DFT results

Crystal & Symmetry & Case & measured & Theory & Remark & Result \\
\hline
CuNiAsO4 & P21/c & - & - & PBE+U & - & largest spin moment on one atom 1.800 μB \\
Cu2ZnV3O8 & C2/m & - & - & DFT-r2SCAN & - & largest spin moment on one atom 1.220 μB \\
CaMn2As2O8 & R-3 & - & - & DFT-r2SCAN & - & largest spin moment on one atom 4.580 μB \\
Y3Ni4Ge6 & P21/m & - & - & DFT-PBE & - & largest spin moment on one atom 0.000 μB \\
Fe2Co4ZnSi & R-3m & - & - & DFT-PBEsol & - & largest spin moment on one atom 2.705 μB \\
Hf2ZrNi3Si3 & P2_1/m & - & - & DFT-PBE & - & largest spin moment on one atom 0.000 μB \\
Sr2LuFeO5 & Ima2 & - & - & DFT-r2SCAN & - & largest spin moment on one atom 3.920 μB \\
CuCr2O4 & Fd-3m & - & CuCr2O4 (Fddd): ordered moment 2.61 μB (for Cr, 2 K, neutron powder diffraction) & DFT-HSE06 & - & largest spin moment on one atom 2.381 μB \\
VNbO4 & Imm2 & - & - & LAK & - & largest spin moment on one atom 1.723 μB \\
TiTaMn4 & C2/m & - & - & DFT-PBE & - & largest spin moment on one atom 1.230 μB \\
Co4Fe2InGe & P4/nmm & - & - & WC & - & largest spin moment on one atom 2.840 μB \\
rhombohedral BiFeO3 & R3c & (0001)-plane biaxial strain: -1.5% & unstrained BiFeO3 (R3c): ordered moment 3.8 μB (for Fe, approximate) & DFT-PBEsol & - & largest spin moment on one atom 3.586 μB; energy relative to the unstrained cell 5.668 meV/atom; mean in-plane stress, positive in tension -4.803 GPa \\
K4CrPtF12 & R-3m & - & - & DFT-HSE06 & - & largest spin moment on one atom 1.729 μB \\
Cu2MnBr6 & - & free-standing 2D crystal, in-plane strain: +1.5%, biaxial & - & DFT (LDA) & - & largest spin moment on one atom 3.227 μB \\
FePS3 & C2/m & (001)-plane biaxial strain: +1.5% & unstrained FePS3 (monoclinic layered, C2/m): ordered moment 4.52 μB (single crystal, for Fe, 2 K, single-crystal neutron diffraction) & DFT (LDA) & - & largest spin moment on one atom 3.514 μB \\
Bi3VTaO9 & P2_1 & - & - & PBE+U & - & largest spin moment on one atom 1.020 μB \\
Pb2FeNbO6 & Fm-3m & AFM, alternating (111) planes & PbFe0.5Nb0.5O3 (alloy, rhombohedral perovskite, R3): ordered moment 2.55 μB (polycrystal, for Fe, 4.2 K, neutron diffraction) & DFT-PBEsol & doubtful & largest spin moment on one atom 3.946 μB; energy relative to the ferromagnetic start -3.47 meV per Fe atom \\
Gd2O2Se & P-3m1 & +1.5% [0001] uniaxial strain, lateral dimensions fixed & - & DFT-PBEsol & - & largest spin moment on one atom 6.785 μB; energy relative to the unstrained cell 2.303 meV/atom; uniaxial stress, positive in tension 2.777 GPa \\
MoReS3Se & P3m1 & (0001)-plane biaxial strain: +3.6% & - & PBE+D3(BJ) & - & largest spin moment on one atom 0.417 μB; energy relative to the unstrained cell 19.57 meV/atom; mean in-plane stress, positive in tension 4.694 GPa \\
Na3AgNiO3 & Cc & - & - & PBE+U & - & largest spin moment on one atom 1.640 μB \\
KLaRu2O6 & I-42m & (001)-plane biaxial strain: +1.5% & - & DFT-HSE06 & - & largest spin moment on one atom 1.401 μB \\
Li2MgMn3O8 & R-3m & - & Li2MgMn3O8 (cation-ordered cubic spinel, P4332): ordered moment 3 μB (powder, for Mn, 1.8 K, SQUID magnetisation isotherm up to 7 T) & DFT-r2SCAN & - & largest spin moment on one atom 2.940 μB \\
Cu2CoSnS4 & Fmm2 & +3% [001] uniaxial strain, lateral dimensions fixed & - & DFT-PBE & - & largest spin moment on one atom 2.116 μB; energy relative to the unstrained cell 4.929 meV/atom; uniaxial stress, positive in tension 2.552 GPa \\
Cs2CoTi2O6 & C222_1 & - & - & PBE+U & - & largest spin moment on one atom 2.670 μB \\